{"formula": "Al2B4N5As", "sg": "R3", "xc": "DFT-PBEsol", "remark": "without LO-TO splitting", "top zone-centre optical mode [cm⁻¹]": 1182}
{"formula": "SnNi3Ge2", "sg": "P6/mmm", "xc": "DFT-PBEsol", "remark": "without LO-TO splitting", "top zone-centre optical mode [cm⁻¹]": 292}
{"formula": "ZrCuIn", "sg": "F-43m", "xc": "DFT (r2SCAN)", "remark": "without LO-TO splitting", "top zone-centre optical mode [cm⁻¹]": 213}
{"formula": "CaYAgSSe2", "sg": "Cmcm", "xc": "PET-MAD-S 1.6+D3(BJ) (machine-learned potential)", "remark": "without LO-TO splitting", "top zone-centre optical mode [cm⁻¹]": 253}
{"formula": "SrAuZnGa", "sg": "R3m", "xc": "DFT-PBEsol", "remark": "without LO-TO splitting", "top zone-centre optical mode [cm⁻¹]": 194}
{"formula": "SrBi2S4", "sg": "Cmcm", "xc": "PET-OMat-S (machine-learned potential)", "remark": "without LO-TO splitting", "top zone-centre optical mode [cm⁻¹]": 280}
{"formula": "PbAt2", "sg": "P63mc", "case": "+2.4% uniaxial strain along [11-20], other dimensions held", "xc": "rVV10", "remark": "without LO-TO splitting", "top zone-centre optical mode [cm⁻¹]": 103}
{"formula": "GaAuBi2", "sg": "R3m", "case": "at 6 GPa", "xc": "DFT-PBEsol", "remark": "without LO-TO splitting", "top zone-centre optical mode [cm⁻¹]": 208}
{"formula": "Nb5In", "sg": "P4/mmm", "case": "+2.4% biaxial strain in the (001) plane", "xc": "PET-OMat-S (machine-learned potential)", "remark": "without LO-TO splitting", "top zone-centre optical mode [cm⁻¹]": 205}
{"formula": "2H-BaNiO3", "sg": "P63/mmc", "case": "+2% biaxial strain in the (0001) plane", "xc": "DFT-PBEsol", "remark": "without LO-TO splitting", "top zone-centre optical mode [cm⁻¹]": 636}
{"formula": "ScTiNO2", "sg": "I212121", "xc": "MACE-MPA-0+D3(BJ) (machine-learned potential)", "remark": "without LO-TO splitting", "top zone-centre optical mode [cm⁻¹]": 817}
{"formula": "half-Heusler LiZnN", "xc": "PET-OMat-S+D3(BJ) (machine-learned potential)", "remark": "without LO-TO splitting", "top zone-centre optical mode [cm⁻¹]": 484}
{"formula": "ZnTe", "sg": "F-43m", "case": "+2.25% shear strain between [001] and [110]", "observed": "unstrained ZnTe (F-43m): highest zone-centre phonon = 176.8 cm⁻¹ (inelastic neutron scattering at room temperature)", "xc": "DFT (r2SCAN)", "remark": "without LO-TO splitting", "top zone-centre optical mode [cm⁻¹]": 178}
{"formula": "BaCdOSe", "sg": "P63mc", "case": "+1.5% biaxial strain in the (0001) plane", "xc": "DFT-PBEsol", "remark": "without LO-TO splitting", "top zone-centre optical mode [cm⁻¹]": 495}
{"formula": "Sr2CdO3", "sg": "I4/mmm", "case": "at 16 GPa", "xc": "DFT-PBEsol", "remark": "without LO-TO splitting", "top zone-centre optical mode [cm⁻¹]": 543}
{"formula": "Ta3In", "sg": "P4/mmm", "xc": "DFT-PBEsol", "remark": "without LO-TO splitting", "top zone-centre optical mode [cm⁻¹]": 184}